Computed values

[r²SCAN+rVV10] CsNiCl3-type RbFeBr₃: formation energy = -1.25 eV per atom
[r²SCAN+D3] Cl4 H2 O2 (P2₁/c): formation energy = -0.31 eV per atom
[r²SCAN] Co1 F6 Li1 Pd1 (P4₂nm): formation energy = -2.15 eV per atom
[r²SCANh] Al1 Mg1 N2 Na1 (P2/m): formation energy = -0.94 eV per atom
[r²SCAN] Fe2 La3 O12 Ti2 (R3): formation energy = -2.96 eV per atom
[r²SCAN] MgAgAs-type ScAuSn: formation energy = -0.85 eV per atom
[r²SCAN] ordered K₀.₅Li₀.₅FeO₂ (R3): formation energy = -1.83 eV per atom
[r²SCAN] Eu1 Na1 P1 S4 (Ama2): formation energy = -1.27 eV per atom
[r²SCAN] Ir1 Mo1 Os1 (Ama2): formation energy = -0.15 eV per atom
[r²SCAN] aluminum phosphate-34: formation energy = -2.84 eV per atom; vs experiment: AlPO4 (P3221): formation enthalpy -1734 kJ/mol, or -2.995 eV/atom (298.15 K, HF solution calorimetry of Juza et al.)
[r²SCAN+rVV10] Cs1 Lu2 Se6 (Immm): formation energy = -1.34 eV per atom
[r²SCAN] N2 Na1 V1 (R3̄m): formation energy = -0.74 eV per atom